With DFT (PBEsol), we obtain for SnSi2 in I-4m2 (remark: without LO-TO splitting) a top zone-centre optical mode of 434 cm⁻¹.
Calculations on V2SiO5 in I41/amd (uniaxially strained by -4.5% along [001]) with DFT (PBEsol) yield a magnetic moment per atom of 0.44 μB per atom.
Calculations on Ca2IrPt3 in R-3m with HSE06 hybrid DFT yield a min. optical phonon freq. at Γ (imag. as negative) of 71.83 cm⁻¹.
With PET-MAD-S 1.6 (machine-learned potential), we obtain for ZnBa2O2I2 in C2/m a G_Hill of 16.62 GPa, a polycrystalline Young's modulus (Hill) of 42.53 GPa, a Poisson's ratio (Voigt–Reuss–Hill average) of 0.279, a polycrystalline longitudinal sound velocity of 3.193 km/s, an isotropic aggregate V_S of 1.767 km/s and a θ_D from the mean sound velocity of 193.3 K.
Calculations on Cd2BaF6 in Immm with r2SCAN+rVV10 (remark: doubtful) yield a directionally averaged hole effective mass (harmonic mean) of 4.388 m_0.
Calculations on SnCeO4 in P4/mmm with DFT (PBEsol) yield a min. optical phonon freq. at Γ (imag. as negative) of -229.8 cm⁻¹.
Calculations on beta-TaNO with DFT (PBEsol) (remark: without LO-TO splitting) yield a top zone-centre optical mode of 829 cm⁻¹. Experiment gives TaNO (P21/c) a highest zone-centre phonon of 835 cm⁻¹ (powder, Raman at ambient conditions).
Calculations on PtWTa6 in I4/mmm with MACE-MPA-0 (machine-learned potential) (remark: without LO-TO splitting) yield a top zone-centre optical mode of 162 cm⁻¹.